Calculations on B82-Zr2Al (P63/mmc) with PBEsol yield a surface energy of the lowest termination of the easiest face of 1.84 J/m² and a work function of the lowest termination of the easiest face of 4.17 eV.
With an optimally tuned hybrid (PBE-based), we obtain for Ba16Sn7CS32 (P1) a tuned share of exact exchange at short range of 32.6 % and a spread of the Wannier function that it's tuned on of 3.11 Å².
With r2SCAN, we obtain for Cu in an interstitial position in Zr3N4 (Pnma) (remark: may include the filling of a band) a binding energy of one added Cu atom of -2.58 eV.
With r2SCAN, we obtain for quadruple perovskite SmCu3Mn4O12 (Im-3) (remark: 4f moments left out) a net magnetic moment of 0.50 μB/atom.
With r2SCAN, we obtain for K2BaNb2O7 (I4/mmm) a volume of 14.8 Å³/atom.
Calculations on Mg2SnGe(SO4)6 (R3) with r²SCANh yield a volume of 12.7 Å³/atom.
With r²SCAN+rVV10, we obtain for the (010) surface of CsNd2Ag3Te5 (Cmcm) (remark: 4f levels left out) an ionization energy of 4.08 eV.
Calculations on Y2AlH2 (I4/mmm) with r2SCAN yield a net magnetic moment of 0.00 μB/atom.
In the lab, In2Si2O7 (C2/m) shows a volume of 11.89 Å³/atom (300 K, diffraction). With r²SCAN+rVV10, we obtain for thortveitite-type In2Si2O7 a volume of 11.9 Å³/atom.
With the study of adsorption in HSE06 (starting from r²SCAN's structures), we obtain for the (100) face of rock-salt ZrB (Fm-3m) an adsorption energy of H by HSE06 of -1.282 eV.
Calculations on TaNb4B6 (Amm2) with r2SCAN yield a bulk modulus of 285 GPa.
Calculations on Mg3WO6 (P21/c) with DD-RSH-CAM with spin-orbit coupling yield a computed band gap of 5.91 eV.
With r2SCAN, we obtain for the (023) face of Sc4TeS2 (Cmcm) a surface energy of 0.87 J/m2.
Calculations on Ba6Mg7F26 (Immm) with r2SCAN yield a net magnetic moment of 0.00 μB/atom.
Calculations on double perovskite Sr2LuBiO6 with r2SCAN yield a depth of the self-trapped hole's level of 1.00 eV and a hole self-trapping energy of 0.268 eV.
Experiment gives BeSiN2 (Pna21) a density of 3.24 g/cm³ (298 K, X-ray). With r²SCAN+rVV10, we obtain for orthorhombic BeSiN2 (Pna21) a density of 3.25 g/cm³, an energy above competing phases of -152 meV/atom and a cohesive energy of 6.02 eV/atom.
With r2SCAN, we obtain for LaNi2SnSb (P4/nmm) a density of 8.21 g/cm³, an energy above competing phases of 8 meV/atom, a cohesive energy of 4.52 eV/atom and a states at Fermi level of 0.46 per eV per atom.
Calculations on the (111) face of MnPd7 (Fm-3m) with RPBE yield an adsorption energy of whole O2 in RPBE of -0.77 eV.
With r2SCAN, we obtain for the (001) face of Zr4BeN2 (Cmcm) a surface energy of 2.31 J/m2.
Calculations on DyRhCu (Imma) with r2SCAN yield a volume of 16.8 Å³/atom.
Experiment gives Y4Al2O9 (P21/c) a volume of 13.60 Å³/atom (293 K, diffraction). With HSE06, we obtain for YAM (Y4Al2O9) a volume of 13.5 Å³/atom.
Calculations on Ba6PtTi5O18 (P3m1) with the study of doping limits (r²SCAN, against HSE06's band edges) yield a n-type doping limit below the conduction-band bottom of 1.46 eV.
Calculations on Cu8AlSi2 (P-3m1) with r2SCAN yield a bulk modulus of 149 GPa.
Calculations on Bi2Ti4O11 (C2/c) with derived from a search for surface states (r²SCAN) yield a share of the crystal's semilocal gap that the face keeps of 96 %.
With r2SCAN, we obtain for Sc16CrGe15O56 (R-3m) (remark: the magnetic order is undecided) a net magnetic moment of 0.02 μB/atom.
Experimentally, Ti2O (P-3m1) has a density of 5 g/cm³ (hexagonal, X-ray density). Calculations on anti-CdI2-type Ti2O (P-3m1) with r2SCAN yield a density of 5.11 g/cm³, an energy above competing phases of 6 meV/atom, a cohesive energy of 6.05 eV/atom and a states at Fermi level of 0.31 per eV per atom.
Calculations on SrNiIn4 (Pmma) with r2SCAN yield a formation energy of -0.36 eV/atom.
With r2SCAN, we obtain for SrCu2As2 (I4/mmm) a density of 6.38 g/cm³, an energy above competing phases of 11 meV/atom, a cohesive energy of 3.66 eV/atom and a states at Fermi level of 0.35 per eV per atom.
Calculations on Te4O9 (R-3) with G0W0 from r²SCAN yield a computed band gap by G0W0 of 4.21 eV.
Calculations on ZnBeSe2 (I-42d) with r²SCAN+rVV10 yield a hole mass in the lightest direction of 0.63 mₑ, a hole mass in the heaviest direction of 0.64 mₑ, a distance from the holes' edge to the other spin's of 0.00 eV and a holes' distance to the next band at their edge of 0.03 eV.
With r²SCAN+U+rVV10, we obtain for LiCuMnCl4 (Imma) a formation energy of -1.45 eV/atom.
With r2SCAN, we obtain for Sc3Ir2In3 (P-62m) a net magnetic moment of 0.00 μB/atom.